Calculated properties

Compound  Symmetry  System  Theory  Remark  Result  expt.
Ga<sub>2</sub>MgGeN<sub>4</sub>  Pmm2, orthorhombic  -  PBEsol  -  Voigt–Reuss–Hill shear modulus 89.33 GPa; Hill-averaged Young's modulus 226.9 GPa; Hill-averaged Poisson ratio 0.270; polycrystalline P-wave velocity 7.375 km s⁻¹; S-wave velocity of the polycrystalline material 4.138 km s⁻¹  -
Sn<sub>3</sub>TiS<sub>7</sub>Se  R3m, rhombohedral  uniaxially strained by +2% along [0001]  HSE06  -  atomic volume 23.4 Å3/atom  -
Zn<sub>7</sub>S<sub>5</sub>Se<sub>2</sub>  C2/m, monoclinic  -  MACE-MPA-0 (machine-learned potential)  -  softest optical mode frequency at q = 0 (negative if unstable) -59.03 1/cm  -
NiB<sub>2</sub>O<sub>4</sub> (nickel metaborate)  C2/c, monoclinic  parallel spin alignment  PBEsol  -  a-axis lattice constant 9.237 angstrom; b 5.485 angstrom; lattice constant c 4.415 angstrom; density 4.516 g/cm3; mean distance to the closest neighbouring atom 1.546 angstrom  NiB2O4 (C2/c): a = 9.246, b = 5.523, c = 4.429 Å (diffraction structure determination, on the paper's own axes)
GdCuAl4Ge2  R-3m  -  PBEsol  -  bulk modulus B<sub>0</sub> 86 GPa  -
W<sub>7</sub>Ta  Immm, orthorhombic  -  N12  -  D(E) averaged from about 0.2 eV below to about 0.2 eV above E<sub>F</sub> 0.377 states/eV per atom  -
Ga<sub>6</sub>PAs<sub>5</sub>  Cm, monoclinic  biaxial ε<sub>∥</sub> = -2%, (010) plane  GLLB-SC  -  theoretical lowest direct band-gap energy E<sub>dir</sub> 1.404 eV  -
VTiCSi  P-3m1, trigonal  uniaxially strained by -2.4% along [0001]  HSE12s  -  theoretical band gap 0.00 eV  -
Zn<sub>3</sub>Dy<sub>3</sub>Si<sub>2</sub>Ge  P-62m, hexagonal  -  HSE06  -  D(E) averaged from about 0.2 eV below to about 0.2 eV above E<sub>F</sub> 0.498 states/eV per atom; electron spin polarization in an energy window around E<sub>F</sub> 30.07 %; largest local spin magnetic moment μ<sub>spin</sub> 5.118 Bohr magnetons  -
Ga<sub>4</sub>NPAs<sub>2</sub>  Pmm2, orthorhombic  -  r2SCAN  -  density 5.216 g/cm3; mean distance to the closest neighbouring atom 2.275 angstrom  -
CoFe<sub>2</sub>  P-3m1, trigonal  biaxial ε<sub>∥</sub> = -2.4%, (0001) plane  HSE12s  -  D(E) averaged from about 0.2 eV below to about 0.2 eV above E<sub>F</sub> 0.340 states/eV per atom; electron spin polarization in an energy window around E<sub>F</sub> -46.99 %; largest local spin magnetic moment μ<sub>spin</sub> 3.145 Bohr magnetons  -
Sn<sub>5</sub>C<sub>4</sub>O  Immm, orthorhombic  biaxial ε<sub>∥</sub> = +3%, (001) plane  r2SCAN  -  D(E) averaged from about 0.2 eV below to about 0.2 eV above E<sub>F</sub> 0.158 states/eV per atom; strain energy E<sub>s</sub> 24.53 meV atom⁻¹; average in-plane stress (tensile positive) 9.009 GPa  -
Cd3Hg2Se2Te3  Cm  -0.8% biaxial strain in the (001) plane  Stillinger-Weber (force field)  -  atomic volume 31.1 Å3/atom  -
CdB<sub>2</sub>O<sub>4</sub> (cadmium metaborate)  I4/m, tetragonal  -  GLLB-SC  -  hole conductivity effective mass (directional harmonic mean) 2.509 m_e  -
Ti<sub>2</sub>ScCaBa<sub>2</sub>O<sub>9</sub>  P-3m1, trigonal  -  HSE06  -  atomic volume 12.8 Å3/atom  -
Cs<sub>2</sub>UO<sub>2</sub>Cl<sub>4</sub> (cesium uranyl chloride)  C2/m, monoclinic  biaxial ε<sub>∥</sub> = +0.75%, (001) plane  r2SCAN  -  ε<sub>s</sub> 6.2  -
C<sub>15</sub>Bi<sub>2</sub>O<sub>15</sub>W<sub>3</sub>  P-1, triclinic  -  r2SCAN+rVV10  without LO-TO splitting  top zone-centre optical mode 2130 1/cm  -
C<sub>22</sub>F<sub>14</sub> (perfluoropentacene)  P2<sub>1</sub>/c, monoclinic  biaxial ε<sub>∥</sub> = -3%, (010) plane  HSE06+D3  -  longest F–X distance (X = first-shell neighbor) 1.338 angstrom; ε<sub>zz</sub> (z normal to the (010) plane) 5.339 %  -
ZrS2  -  sheet  rSCAN  -  IP 6.87 eV  -
VNb<sub>2</sub>SiGe<sub>5</sub>  C2, monoclinic  -  PET-MAD-S 1.6 (machine-learned potential)  -  E<sub>form</sub> -0.28 eV atom⁻¹  -
ordered AlSe<sub>0.5</sub>S<sub>0.5</sub>  P2/m, monoclinic  -  PBEsol  doubtful  atomic volume 24.5 Å3/atom  -
In<sub>2</sub>CoSc<sub>3</sub>  P4/mmm, tetragonal  -  r2SCAN  -  net magnetic moment μ 0.08 μB/atom  -
VNbBr<sub>6</sub>  Fm-3m, cubic  -  r2SCAN  -  atomic volume 34.8 Å3/atom  -
Pt<sub>4</sub>Co<sub>2</sub>FeMn  Pmm2, orthorhombic  -  SevenNet-0 (machine-learned potential)  without LO-TO splitting  top zone-centre optical mode 194 1/cm  -
PdAgCo<sub>4</sub>  P4/mmm, tetragonal  -  PBEsol  -  E<sub>form</sub> 0.17 eV atom⁻¹  -
AlGa<sub>2</sub>B<sub>2</sub>N<sub>5</sub>  R3m, rhombohedral  at 3 gigapascals  sX-LDA  -  theoretical band gap 3.67 eV  -
SnO (tin monoxide)  Pmn2<sub>1</sub>, orthorhombic  shear strain of +1.8% between the [001] and [010] directions  r2SCAN  doubtful: the differences between the cells may be largely numerical noise or rounding  electron effective mass m* 0.35 m_e  -
PbSnO<sub>3</sub> (lead metastannate)  R-3, rhombohedral  at 10 gigapascals  PBEsol  -  atomic volume 14.2 Å3/atom  PbSnO3 (Fd-3m) at ambient pressure: volume = 15.39 Å³/atom (diffraction)
Rn  Fm-3m, cubic  relaxed from R-3m  BEEF-vdW  -  atomic volume 80.3 Å3/atom  -
CoTi<sub>4</sub>S<sub>8</sub>  C2/m, monoclinic  -  r2SCAN  doubtful  E<sub>form</sub> -1.46 eV atom⁻¹  -
InTlZn<sub>3</sub>Se<sub>6</sub>  R3, rhombohedral  -  SevenNet-0 (machine-learned potential)  -  E<sub>form</sub> -0.55 eV atom⁻¹  -
InZr<sub>7</sub>  Cmmm, orthorhombic  at 3 gigapascals  SevenNet-l3i5 (machine-learned potential)  -  atomic volume 22.3 Å3/atom  -